Relaxed structures from a DFT study of In on Al's site in AlN (P63mc)

They can include metastable forms and reference structures, such as a clean host or a free molecule. Learned potentials proposed many of the starting structures, and made any amorphous part.

A periodic cell (Al31InN32), relaxed in r2SCAN with forces of up to 0.36 eV/Å left:
64
Lattice="7.7677 2.6908 -4.9791 -1.5535 8.0724 -4.9791 7.7677 2.6908 4.9791" pbc="T T T"
N 4.651 9.884 -8.05
N 7.765 9.874 -8.043
Al 3.104 8.975 -7.456
Al 6.203 8.985 -7.459
N 4.658 6.28 -5.554
N 7.753 6.459 -5.623
N 3.129 8.971 -5.561
N 6.198 9.004 -5.566
N 9.327 8.993 -5.562
N 10.857 11.643 -5.562
In 7.764 4.487 -4.967
Al 0.021 7.148 -4.968
Al 3.1 7.179 -4.973
Al 6.19 7.223 -4.97
Al 9.319 7.216 -4.971
Al 4.656 9.872 -4.962
Al 7.763 9.862 -4.967
Al 10.864 9.872 -4.965
Al 12.392 12.539 -4.971
N 1.558 4.497 -3.077
N 4.653 4.488 -3.066
N 10.866 4.483 -3.064
N 3.102 7.178 -3.077
N 6.207 7.18 -3.066
N 9.301 7.175 -3.071
N 12.394 7.192 -3.079
N 4.653 9.856 -3.077
N 7.76 9.851 -3.08
N 10.862 9.874 -3.064
N 13.951 9.887 -3.079
N 7.757 4.49 -2.864
Al 3.096 3.591 -2.477
Al 1.555 6.283 -2.478
Al 4.653 6.282 -2.483
Al 10.855 6.28 -2.48
Al 3.104 8.965 -2.478
Al 6.206 8.976 -2.477
Al 9.314 8.969 -2.477
Al 12.415 8.977 -2.476
Al 6.183 3.585 -2.425
Al 9.331 3.581 -2.425
Al 7.755 6.306 -2.425
N 1.702 0.811 -0.644
N 3.088 3.587 -0.576
N 13.818 6.201 -0.643
N 4.645 6.287 -0.585
N 10.837 6.274 -0.586
N 9.331 8.948 -0.583
N 6.205 8.985 -0.577
N 6.183 3.594 -0.534
N 9.322 3.587 -0.535
N 7.747 6.302 -0.534
Al 3.14 1.789 0.012
Al 4.632 4.501 0.015
Al 7.753 4.492 0.013
Al 10.876 4.49 0.013
Al 6.186 7.191 0.014
Al 9.313 7.176 0.017
Al 12.374 7.173 0.009
N 7.755 4.492 1.94
N 10.884 4.499 1.9
Al 6.17 3.578 2.465
Al 9.342 3.575 2.462
Al 7.754 6.32 2.465

A periodic cell (Al31InN32, charge +2), relaxed in r2SCAN with forces of up to 0.12 eV/Å left:
64
Lattice="7.7677 2.6908 -4.9791 -1.5535 8.0724 -4.9791 7.7677 2.6908 4.9791" pbc="T T T"
N 4.664 9.878 -8.056
N 7.775 9.872 -8.05
Al 3.118 8.969 -7.472
Al 6.216 8.985 -7.478
N 4.676 6.276 -5.563
N 7.773 6.465 -5.624
N 3.149 8.965 -5.567
N 6.218 9.001 -5.568
N 9.344 8.993 -5.569
N 10.869 11.639 -5.57
In 7.779 4.486 -4.979
Al 3.116 7.173 -4.99
Al 6.2 7.221 -4.985
Al 9.342 7.22 -4.985
Al 4.671 9.87 -4.983
Al 7.781 9.86 -4.984
Al 10.881 9.869 -4.978
Al 12.406 12.525 -4.989
N 1.564 4.492 -3.076
N 4.662 4.487 -3.072
N 10.879 4.483 -3.072
N 3.114 7.176 -3.083
N 6.217 7.18 -3.071
N 9.317 7.177 -3.076
N 12.411 7.184 -3.081
N 4.662 9.859 -3.077
N 7.774 9.854 -3.081
N 10.877 9.871 -3.071
N 13.971 9.883 -3.08
N 7.774 4.489 -2.844
Al 3.108 3.59 -2.495
Al 1.566 6.284 -2.494
Al 4.663 6.281 -2.501
Al 10.865 6.276 -2.499
Al 3.112 8.962 -2.497
Al 6.218 8.976 -2.496
Al 9.332 8.97 -2.491
Al 12.427 8.975 -2.496
Al 6.183 3.577 -2.447
Al 9.357 3.572 -2.437
Al 7.767 6.319 -2.442
N 1.729 0.802 -0.649
N 3.107 3.584 -0.581
N 13.825 6.189 -0.642
N 4.663 6.284 -0.589
N 10.851 6.267 -0.591
N 9.349 8.942 -0.589
N 6.223 8.98 -0.583
N 6.202 3.592 -0.544
N 9.334 3.585 -0.539
N 7.762 6.295 -0.541
Al 3.165 1.789 -0.005
Al 4.649 4.499 -0.008
Al 7.768 4.489 0.001
Al 10.891 4.485 -0.005
Al 6.2 7.188 -0.004
Al 9.328 7.173 0.002
Al 12.383 7.174 -0.009
Al 7.806 9.828 -0.005
N 7.767 4.488 1.926
N 10.894 4.494 1.899
Al 6.193 3.583 2.443
Al 9.346 3.579 2.441
Al 7.766 6.306 2.447

A periodic cell (Al31InN32, charge -2), relaxed in r2SCAN with forces of up to 0.22 eV/Å left:
64
Lattice="7.7677 2.6908 -4.9791 -1.5535 8.0724 -4.9791 7.7677 2.6908 4.9791" pbc="T T T"
N 4.649 9.893 -8.052
N 7.776 9.875 -8.044
Al 3.103 8.982 -7.451
Al 6.204 8.992 -7.458
N 7.746 6.551 -5.774
N 4.651 6.284 -5.557
N 3.118 8.953 -5.561
N 6.193 9.008 -5.566
N 9.352 8.968 -5.558
N 10.891 11.635 -5.558
Al 0.013 7.188 -4.988
Al 3.101 7.178 -4.969
Al 6.217 7.196 -4.99
Al 9.283 7.173 -4.989
Al 4.637 9.848 -4.958
Al 7.785 9.822 -4.953
Al 10.867 9.871 -4.966
Al 12.411 12.591 -4.989
In 7.726 4.516 -4.878
N 1.589 4.507 -3.096
N 4.66 4.484 -3.068
N 10.871 4.472 -3.064
N 3.105 7.176 -3.072
N 6.213 7.176 -3.069
N 9.292 7.171 -3.073
N 12.359 7.215 -3.092
N 4.659 9.825 -3.092
N 7.756 9.822 -3.081
N 10.851 9.879 -3.067
N 13.912 9.905 -3.095
Al 3.1 3.594 -2.478
Al 1.556 6.27 -2.47
Al 4.663 6.277 -2.492
Al 10.849 6.274 -2.479
Al 3.115 8.97 -2.47
Al 6.206 8.972 -2.478
Al 9.307 8.966 -2.472
Al 12.404 8.983 -2.477
Al 6.204 3.594 -2.388
Al 9.348 3.571 -2.354
Al 7.756 6.276 -2.396
N 7.785 4.469 -2.149
N 13.744 6.166 -0.786
N 1.731 0.794 -0.746
N 3.066 3.58 -0.584
N 4.645 6.287 -0.597
N 10.832 6.276 -0.588
N 6.2 9.008 -0.584
N 9.34 8.967 -0.583
N 6.071 3.536 -0.466
N 7.741 6.425 -0.47
N 9.45 3.514 -0.444
Al 7.759 4.488 -0.21
Al 3.101 1.776 -0.008
Al 4.592 4.498 0.018
Al 10.922 4.491 0.027
Al 6.17 7.226 0.015
Al 9.325 7.203 0.018
Al 12.413 7.163 -0.01
N 7.755 4.492 1.812
N 10.907 4.516 1.899
Al 6.18 3.588 2.372
Al 9.323 3.586 2.393
Al 7.75 6.309 2.367

A periodic cell (Al31InN32, charge -4), relaxed in r2SCAN with forces of up to 0.20 eV/Å left:
64
Lattice="7.7677 2.6908 -4.9791 -1.5535 8.0724 -4.9791 7.7677 2.6908 4.9791" pbc="T T T"
N 4.649 9.893 -8.057
N 7.786 9.838 -8.036
Al 6.206 8.972 -7.463
Al 3.064 8.993 -7.439
N 0.414 8.709 -5.963
N 7.799 6.531 -5.767
N 4.619 6.299 -5.593
N 6.205 8.938 -5.589
N 9.378 8.944 -5.576
N 3.125 8.974 -5.556
N 10.91 11.596 -5.574
Al 6.237 7.055 -4.952
Al 0.001 7.244 -4.989
Al 3.09 7.191 -4.992
Al 9.309 7.151 -4.976
Al 4.664 9.824 -5.003
Al 7.787 9.8 -5.036
Al 10.873 9.855 -4.968
Al 12.422 12.571 -5.001
Al 4.845 4.512 -4.924
In 7.64 4.531 -4.708
N 7.753 9.781 -3.18
N 1.579 4.494 -3.097
N 3.106 7.182 -3.087
N 9.306 7.183 -3.058
N 12.379 7.229 -3.138
N 4.687 9.806 -3.15
N 10.847 9.886 -3.076
N 13.922 9.887 -3.1
N 4.573 4.501 -2.994
N 10.936 4.498 -3.04
N 6.198 7.206 -3.025
Al 3.067 3.57 -2.476
Al 9.299 3.628 -2.538
Al 6.19 3.654 -2.461
Al 1.569 6.256 -2.484
Al 4.653 6.285 -2.483
Al 10.895 6.294 -2.46
Al 3.151 8.979 -2.481
Al 6.218 8.995 -2.495
Al 9.291 9.005 -2.451
Al 12.4 8.982 -2.487
Al 7.747 6.34 -2.354
N 7.762 4.543 -2.148
N 13.695 6.05 -0.895
N 3.072 3.559 -0.584
N 4.66 6.285 -0.589
N 10.894 6.308 -0.583
N 9.338 8.942 -0.566
N 6.215 8.999 -0.593
N 6.099 3.523 -0.504
N 9.456 3.507 -0.526
N 7.768 6.437 -0.45
Al 7.779 4.487 -0.243
Al 10.942 4.503 -0.055
Al 3.006 1.751 0.007
Al 4.609 4.473 -0.021
Al 6.19 7.226 0.015
Al 9.373 7.195 0.023
N 7.768 4.482 1.768
N 10.927 4.539 1.805
Al 6.191 3.564 2.318
Al 9.364 3.556 2.277
Al 7.762 6.284 2.377

A periodic cell (Al31InN32, charge -4, atomic moments summing to 0.9 μB), relaxed in r2SCAN with forces of up to 0.12 eV/Å left:
64
Lattice="7.7677 2.6908 -4.9791 -1.5535 8.0724 -4.9791 7.7677 2.6908 4.9791" pbc="T T T"
N 4.639 9.85 -8.015
N 7.801 9.819 -8.01
Al 6.212 8.958 -7.452
Al 3.075 8.977 -7.435
N 7.749 6.622 -5.858
N 4.622 6.301 -5.581
N 6.19 8.972 -5.571
N 9.387 8.926 -5.548
N 3.096 8.97 -5.546
N 10.945 11.623 -5.548
Al 4.721 4.493 -4.988
Al 6.237 7.118 -4.988
Al 9.272 7.08 -4.965
Al 3.076 7.194 -4.971
Al -0.048 7.256 -4.967
Al 4.64 9.835 -4.99
Al 7.801 9.79 -5.01
Al 10.879 9.864 -4.965
Al 12.488 12.65 -4.965
In 7.782 4.471 -4.721
N 1.605 4.489 -3.131
N 4.642 4.483 -3.063
N 3.112 7.173 -3.07
N 6.207 7.191 -3.064
N 12.368 7.233 -3.142
N 4.685 9.818 -3.134
N 7.762 9.801 -3.147
N 10.847 9.882 -3.067
N 13.904 9.89 -3.14
N 10.934 4.481 -3.031
N 9.325 7.203 -3.037
Al 3.099 3.577 -2.501
Al 6.226 3.59 -2.45
Al 1.576 6.23 -2.455
Al 4.671 6.273 -2.504
Al 10.885 6.287 -2.471
Al 3.162 8.976 -2.454
Al 6.221 8.981 -2.502
Al 9.298 8.992 -2.454
Al 12.402 8.985 -2.494
Al 9.342 3.577 -2.448
Al 7.772 6.268 -2.448
N 7.787 4.474 -2.134
N 1.848 0.729 -0.9
N 13.662 6.118 -0.887
N 3.092 3.582 -0.617
N 4.655 6.282 -0.615
N 10.857 6.299 -0.59
N 6.212 8.983 -0.619
N 9.315 8.98 -0.566
N 6.085 3.525 -0.497
N 9.477 3.498 -0.491
N 7.757 6.421 -0.496
Al 7.775 4.481 -0.238
Al 3.017 1.793 0.012
Al 4.606 4.489 -0.023
Al 10.958 4.494 -0.03
Al 6.183 7.22 -0.022
Al 9.336 7.21 -0.009
N 7.765 4.486 1.761
N 10.927 4.524 1.833
Al 6.184 3.583 2.326
Al 9.345 3.574 2.308
Al 7.756 6.304 2.331

A periodic cell (Al31InN32, charge -3, atomic moments summing to 0.4 μB), relaxed in r2SCAN with forces of up to 0.13 eV/Å left:
64
Lattice="7.7677 2.6908 -4.9791 -1.5535 8.0724 -4.9791 7.7677 2.6908 4.9791" pbc="T T T"
N 4.646 9.895 -8.047
N 7.775 9.863 -8.045
Al 6.203 8.986 -7.455
Al 3.083 8.989 -7.442
N 7.762 6.552 -5.774
N 4.624 6.295 -5.572
N 3.099 8.966 -5.554
N 6.189 8.971 -5.57
N 9.359 8.954 -5.561
N 10.901 11.615 -5.555
Al 4.742 4.494 -4.958
Al 6.219 7.127 -4.97
Al 0.009 7.197 -4.993
Al 3.088 7.188 -4.974
Al 9.288 7.151 -4.975
Al 4.637 9.832 -4.971
Al 7.78 9.816 -4.996
Al 10.867 9.86 -4.964
Al 12.417 12.58 -4.988
In 7.734 4.541 -4.797
N 1.581 4.505 -3.095
N 3.106 7.176 -3.074
N 9.301 7.178 -3.055
N 12.371 7.224 -3.104
N 4.673 9.815 -3.11
N 7.754 9.802 -3.13
N 10.848 9.884 -3.068
N 13.912 9.901 -3.097
N 4.615 4.485 -3.034
N 10.92 4.488 -3.038
N 6.205 7.192 -3.044
Al 3.078 3.581 -2.475
Al 9.312 3.621 -2.46
Al 1.557 6.269 -2.471
Al 4.66 6.275 -2.487
Al 10.874 6.284 -2.462
Al 3.135 8.97 -2.464
Al 6.212 8.981 -2.482
Al 9.3 8.981 -2.466
Al 12.401 8.985 -2.477
Al 6.188 3.619 -2.407
Al 7.75 6.305 -2.373
N 7.749 4.507 -2.13
N 1.801 0.719 -0.857
N 13.745 6.116 -0.821
N 3.068 3.573 -0.584
N 4.65 6.281 -0.591
N 10.874 6.297 -0.576
N 6.204 8.998 -0.584
N 9.338 8.955 -0.578
N 6.073 3.522 -0.472
N 9.447 3.514 -0.496
N 7.756 6.435 -0.455
Al 7.76 4.487 -0.219
Al 3.029 1.77 0.014
Al 4.596 4.483 0.009
Al 10.926 4.494 -0.012
Al 6.177 7.222 0.017
Al 9.351 7.199 0.023
N 7.755 4.49 1.791
N 10.91 4.522 1.857
Al 9.333 3.57 2.337
Al 6.187 3.576 2.358
Al 7.751 6.3 2.372

A periodic cell (Al31InN32, charge -1, atomic moments summing to 0.6 μB), relaxed in r2SCAN with forces of up to 0.11 eV/Å left:
64
Lattice="7.7677 2.6908 -4.9791 -1.5535 8.0724 -4.9791 7.7677 2.6908 4.9791" pbc="T T T"
N 4.646 9.882 -8.047
N 7.772 9.869 -8.041
Al 3.098 8.975 -7.452
Al 6.203 8.987 -7.457
N 7.749 6.504 -5.684
N 4.648 6.285 -5.554
N 3.128 8.968 -5.559
N 6.196 9.006 -5.564
N 9.339 8.983 -5.56
N 10.871 11.636 -5.56
Al 0.013 7.171 -4.976
Al 3.096 7.182 -4.972
Al 6.2 7.208 -4.978
Al 9.304 7.195 -4.977
Al 7.773 9.844 -4.964
Al 4.651 9.862 -4.959
Al 10.866 9.87 -4.965
Al 12.402 12.564 -4.977
In 7.753 4.482 -4.904
N 1.568 4.498 -3.082
N 4.651 4.485 -3.065
N 10.874 4.479 -3.062
N 3.104 7.177 -3.075
N 6.21 7.183 -3.065
N 9.3 7.18 -3.068
N 12.38 7.204 -3.087
N 4.657 9.846 -3.085
N 7.757 9.838 -3.086
N 10.859 9.875 -3.066
N 13.935 9.893 -3.083
N 7.765 4.49 -2.578
Al 3.095 3.59 -2.478
Al 1.557 6.275 -2.474
Al 4.658 6.28 -2.487
Al 10.853 6.279 -2.478
Al 3.112 8.968 -2.474
Al 6.206 8.979 -2.477
Al 9.311 8.974 -2.473
Al 12.41 8.98 -2.473
Al 6.179 3.58 -2.403
Al 9.346 3.573 -2.397
Al 7.757 6.316 -2.399
N 1.743 0.791 -0.71
N 13.765 6.178 -0.714
N 3.085 3.588 -0.58
N 4.648 6.287 -0.59
N 10.829 6.276 -0.585
N 6.202 8.988 -0.58
N 9.331 8.954 -0.58
N 6.143 3.572 -0.508
N 9.369 3.56 -0.505
N 7.745 6.349 -0.505
Al 7.757 4.491 -0.093
Al 3.122 1.785 0.003
Al 4.618 4.501 0.017
Al 10.897 4.491 0.015
Al 6.179 7.204 0.019
Al 9.318 7.188 0.022
Al 12.389 7.17 0.001
N 7.754 4.491 1.872
N 10.894 4.507 1.893
Al 6.176 3.586 2.426
Al 9.334 3.581 2.427
Al 7.751 6.309 2.432

A periodic cell (Al77InN78), relaxed in r2SCAN:
156
Lattice="10.8748 2.6908 4.9791 6.2141 5.3816 -9.9581 -1.5535 8.0724 9.9581" pbc="T T T"
Al 7.789 6.268 -7.402
N 10.869 6.277 -5.555
N 4.643 6.27 -5.518
N 7.78 6.272 -5.515
Al 4.657 4.478 -4.955
Al 7.767 4.481 -4.951
Al 6.211 7.179 -4.972
Al 9.326 7.178 -4.952
Al 12.421 7.173 -4.971
N 4.663 4.482 -3.06
N 7.768 4.481 -3.056
N 6.213 7.178 -3.068
N 9.326 7.177 -3.057
N 12.427 7.176 -3.068
N 15.534 7.179 -3.068
N 7.772 9.864 -3.063
N 10.872 9.869 -3.07
N 13.982 9.865 -3.069
Al 3.107 3.588 -2.483
Al 6.213 3.584 -2.476
Al 4.661 6.28 -2.481
Al 7.765 6.281 -2.484
Al 10.876 6.277 -2.474
Al 13.981 6.278 -2.482
Al 6.214 8.971 -2.48
Al 9.323 8.971 -2.474
Al 12.424 8.971 -2.48
Al 15.512 8.958 -2.425
N 3.102 3.586 -0.579
N 6.212 3.585 -0.581
N 4.661 6.28 -0.579
N 7.764 6.282 -0.587
N 10.878 6.274 -0.573
N 13.984 6.278 -0.587
N 6.214 8.97 -0.578
N 9.326 8.965 -0.58
N 12.427 8.972 -0.582
N 7.79 11.634 -0.58
N 4.664 11.67 -0.578
N 10.881 11.655 -0.58
N 13.984 11.66 -0.576
Al 3.158 1.787 0.011
Al 1.57 4.531 0.009
Al 4.66 4.485 0.006
Al 7.761 4.49 -0.003
Al 10.877 4.483 0.023
Al 3.117 7.191 0.01
Al 6.213 7.176 0.009
Al 9.317 7.175 -0.002
Al 12.435 7.179 0
Al 4.663 9.873 0.009
Al 7.775 9.854 0.01
Al 10.874 9.864 0.011
Al 13.973 9.87 0.025
Al 6.247 12.522 0.012
Al 9.331 12.554 0.009
Al 12.43 12.556 0.01
N 3.106 1.792 1.914
N 1.548 4.487 1.911
N 4.651 4.488 1.905
N 7.748 4.493 1.888
N 10.875 4.485 1.938
N 3.108 7.18 1.908
N 6.209 7.178 1.91
N 9.305 7.186 1.889
N 12.443 7.189 1.891
N 4.661 9.873 1.909
N 7.762 9.869 1.908
N 10.873 9.866 1.911
N 13.982 9.874 1.918
N 6.215 12.562 1.914
N 9.32 12.558 1.91
N 12.426 12.553 1.909
N 15.532 12.56 1.921
N -0.001 1.796 2.126
Al 3.101 3.588 2.501
Al 6.203 3.59 2.496
Al 9.285 3.57 2.46
Al 1.556 6.283 2.498
Al 4.657 6.28 2.5
Al 7.764 6.281 2.492
Al 10.874 6.319 2.459
Al 3.109 8.972 2.497
Al 6.212 8.972 2.499
Al 9.315 8.975 2.497
Al 12.431 8.977 2.502
Al 4.66 11.665 2.502
Al 7.768 11.661 2.503
Al 10.872 11.66 2.501
Al 13.98 11.665 2.507
Al 12.426 14.344 2.501
Al 9.324 14.35 2.504
N 9.148 3.491 4.328
N 10.873 6.477 4.327
N -0.004 3.609 4.439
N 3.094 3.586 4.402
N 6.173 3.585 4.396
N 1.559 6.28 4.396
N 4.657 6.281 4.4
N 7.768 6.277 4.397
N 3.11 8.971 4.394
N 6.212 8.971 4.399
N 9.304 9.002 4.396
N 12.442 9.004 4.4
N 4.66 11.664 4.403
N 7.762 11.668 4.403
N 10.867 11.66 4.399
N 13.985 11.671 4.405
N 12.407 14.323 4.4
Al 1.554 4.492 5.003
Al 4.64 4.488 4.989
Al 7.715 4.478 4.987
In 10.875 4.485 4.987
Al 3.107 7.181 4.989
Al 6.211 7.176 4.988
Al 9.3 7.221 4.985
Al 1.56 9.868 4.978
Al 4.66 9.868 4.987
Al 7.758 9.88 4.991
Al 10.871 9.872 4.987
Al 12.419 12.544 4.993
Al 9.318 12.557 4.992
Al 13.952 15.212 4.989
N 0.005 7.158 6.87
N 3.109 7.177 6.889
N 6.216 7.175 6.887
N 9.321 7.176 6.887
N 1.571 9.873 6.869
N 4.667 9.866 6.884
N 7.768 9.87 6.891
N 10.875 9.867 6.889
N 9.32 12.557 6.893
N 12.426 12.555 6.893
Al 0.035 8.95 7.44
Al 1.559 6.273 7.481
Al 4.663 6.279 7.48
Al 7.769 6.278 7.481
Al 10.872 6.307 7.533
Al 3.117 8.971 7.477
Al 6.216 8.969 7.477
Al 9.32 8.97 7.476
Al 7.769 11.661 7.486
Al 10.873 11.659 7.481
N 0.173 8.873 9.308
N 3.146 8.966 9.377
N 6.223 8.966 9.374
N 9.323 8.969 9.371
N 7.771 11.662 9.387
N 10.874 11.66 9.383
Al 9.314 7.183 9.984
Al 4.68 9.867 9.971
Al 7.772 9.861 9.959
Al 10.877 9.859 9.958
N 7.766 9.849 11.85
N 4.662 9.867 11.871
Al 9.322 8.972 12.456

A periodic cell (Al77InN78, charge -2), relaxed in r2SCAN:
156
Lattice="10.8748 2.6908 4.9791 6.2141 5.3816 -9.9581 -1.5535 8.0724 9.9581" pbc="T T T"
Al 7.796 6.269 -7.337
N 6.23 7.167 -7.124
N 10.907 6.281 -5.559
N 4.532 6.213 -5.444
N 7.899 6.211 -5.424
Al 6.213 7.181 -5.184
Al 12.45 7.186 -4.983
Al 4.638 4.459 -4.942
Al 9.366 7.182 -4.936
N 4.662 4.462 -3.051
N 6.208 7.184 -3.146
N 12.437 7.183 -3.079
N 15.536 7.187 -3.074
N 10.876 9.882 -3.079
N 13.984 9.864 -3.071
N 7.766 4.456 -3.048
N 9.35 7.197 -3.047
N 7.788 9.888 -3.05
Al 7.752 6.292 -2.562
Al 3.098 3.582 -2.489
Al 6.209 3.574 -2.478
Al 4.669 6.288 -2.542
Al 10.888 6.282 -2.487
Al 13.992 6.282 -2.499
Al 6.212 8.963 -2.54
Al 9.329 8.987 -2.477
Al 12.429 8.982 -2.49
Al 15.529 8.97 -2.385
N 3.101 3.586 -0.588
N 6.208 3.582 -0.589
N 4.666 6.279 -0.615
N 7.758 6.289 -0.648
N 10.883 6.278 -0.595
N 13.977 6.257 -0.612
N 6.212 8.971 -0.613
N 9.322 8.976 -0.589
N 12.396 8.982 -0.596
N 7.783 11.639 -0.573
N 4.668 11.676 -0.587
N 10.874 11.665 -0.582
N 13.976 11.666 -0.575
Al 3.113 1.783 0.007
Al 4.653 4.487 -0.012
Al 7.754 4.506 -0.044
Al 10.879 4.484 -0.011
Al 3.126 7.185 -0.012
Al 6.214 7.179 -0.032
Al 9.307 7.176 -0.047
Al 12.445 7.186 -0.028
Al 4.67 9.882 -0.013
Al 7.764 9.856 -0.006
Al 10.861 9.869 0.01
Al 13.94 9.868 0.043
Al 6.234 12.569 0.007
Al 9.319 12.564 0.008
N 7.74 4.511 1.837
N 9.29 7.185 1.833
N 12.459 7.189 1.847
N 3.111 1.787 1.92
N 1.546 4.489 1.908
N 4.651 4.487 1.895
N 10.874 4.487 1.877
N 3.116 7.183 1.891
N 6.207 7.183 1.88
N 4.667 9.882 1.894
N 7.765 9.864 1.897
N 10.867 9.864 1.909
N 13.954 9.885 1.934
N 6.226 12.569 1.918
N 9.323 12.56 1.912
N 12.418 12.563 1.907
N 15.51 12.574 1.932
Al 9.284 3.578 2.414
Al 10.874 6.32 2.406
Al 3.093 3.585 2.497
Al 6.219 3.602 2.491
Al 1.562 6.28 2.483
Al 4.662 6.28 2.482
Al 7.767 6.283 2.466
Al 3.118 8.975 2.477
Al 6.212 8.972 2.482
Al 9.315 8.954 2.492
Al 12.421 8.959 2.508
Al 4.664 11.683 2.495
Al 7.768 11.657 2.496
Al 10.873 11.658 2.498
Al 13.972 11.67 2.51
Al 9.331 14.358 2.502
Al 12.44 14.361 2.503
N 9.086 3.455 4.215
N 10.878 6.559 4.204
N 3.098 3.594 4.402
N 6.176 3.6 4.392
N 1.578 6.306 4.38
N 4.661 6.288 4.386
N 7.766 6.281 4.372
N 3.117 8.975 4.374
N 6.209 8.969 4.386
N 9.298 8.991 4.391
N 12.451 9.001 4.403
N 7.777 11.643 4.395
N 4.661 11.664 4.401
N 10.871 11.653 4.395
N 13.987 11.673 4.405
N 12.424 14.316 4.399
N -0.005 3.736 4.509
Al 1.563 4.524 5.017
Al 4.647 4.495 4.98
Al 7.762 4.476 4.974
Al 3.115 7.192 4.981
Al 6.222 7.172 4.974
Al 9.332 7.182 4.97
Al 12.417 7.192 4.975
Al 1.557 9.863 4.955
Al 4.66 9.869 4.977
Al 7.763 9.864 4.979
Al 10.872 9.856 4.973
Al 6.234 12.529 5.022
Al 12.424 12.545 4.985
Al 9.32 12.559 4.978
Al 13.97 15.255 4.974
In 10.849 4.511 5.114
N -0.002 7.154 6.837
N 1.572 9.877 6.835
N 3.11 7.186 6.884
N 6.221 7.172 6.877
N 9.326 7.175 6.883
N 4.662 9.857 6.875
N 7.765 9.864 6.878
N 10.875 9.865 6.876
N 9.322 12.558 6.88
N 12.429 12.553 6.88
Al 0.024 8.956 7.414
Al 1.55 6.294 7.488
Al 4.663 6.287 7.476
Al 7.782 6.272 7.477
Al 3.1 8.978 7.481
Al 6.214 8.965 7.465
Al 9.321 8.962 7.46
Al 7.771 11.656 7.473
Al 10.877 11.656 7.462
Al 10.876 6.285 7.566
N 0.205 8.858 9.227
N 9.308 8.988 9.347
N 3.142 8.977 9.381
N 6.214 8.969 9.359
N 7.766 11.667 9.364
N 10.875 11.653 9.356
Al 7.766 9.868 9.935
Al 10.874 9.852 9.935
Al 6.212 7.181 9.966
Al 9.302 7.213 9.997
Al 4.674 9.871 9.97
N 7.77 9.845 11.809
N 4.672 9.875 11.868
Al 9.319 8.986 12.449

A periodic cell (Al31InN32), relaxed in HSE06 with forces of up to 0.15 eV/Å left:
64
Lattice="7.7677 2.6908 -4.9791 -1.5535 8.0724 -4.9791 7.7677 2.6908 4.9791" pbc="T T T"
N 4.649 9.883 -8.049
N 7.762 9.876 -8.046
Al 3.105 8.973 -7.458
Al 6.202 8.987 -7.46
N 4.66 6.278 -5.554
N 7.755 6.475 -5.625
N 3.133 8.967 -5.562
N 6.2 9.006 -5.565
N 9.327 8.996 -5.562
N 10.853 11.641 -5.562
In 7.756 4.491 -4.97
Al 3.106 7.176 -4.974
Al 6.188 7.226 -4.968
Al 9.324 7.22 -4.971
Al 4.657 9.875 -4.96
Al 7.764 9.865 -4.965
Al 10.868 9.87 -4.965
Al 12.39 12.532 -4.97
N 1.555 4.501 -3.074
N 4.649 4.488 -3.064
N 10.863 4.484 -3.067
N 3.099 7.179 -3.078
N 6.205 7.184 -3.064
N 9.301 7.176 -3.07
N 12.394 7.19 -3.077
N 4.647 9.856 -3.074
N 7.761 9.851 -3.077
N 10.865 9.872 -3.065
N 13.951 9.889 -3.077
N 7.758 4.49 -2.857
Al 3.093 3.591 -2.477
Al 1.552 6.288 -2.478
Al 4.65 6.284 -2.484
Al 10.853 6.28 -2.481
Al 3.098 8.965 -2.479
Al 6.204 8.98 -2.476
Al 9.317 8.969 -2.478
Al 12.417 8.975 -2.475
Al 6.182 3.585 -2.427
Al 9.333 3.581 -2.422
Al 7.753 6.308 -2.426
N 1.714 0.804 -0.645
N 3.091 3.588 -0.577
N 13.805 6.191 -0.646
N 4.649 6.284 -0.585
N 10.835 6.272 -0.586
N 9.335 8.947 -0.583
N 6.205 8.983 -0.576
N 6.186 3.595 -0.537
N 9.319 3.588 -0.534
N 7.747 6.299 -0.537
Al 3.147 1.789 0.009
Al 4.635 4.499 0.016
Al 7.753 4.493 0.018
Al 10.874 4.488 0.013
Al 6.188 7.191 0.016
Al 9.311 7.175 0.019
Al 12.371 7.172 0.011
Al 7.791 9.833 0.009
N 7.756 4.491 1.938
N 10.884 4.497 1.901
Al 6.174 3.58 2.463
Al 9.341 3.576 2.461
Al 7.753 6.317 2.463
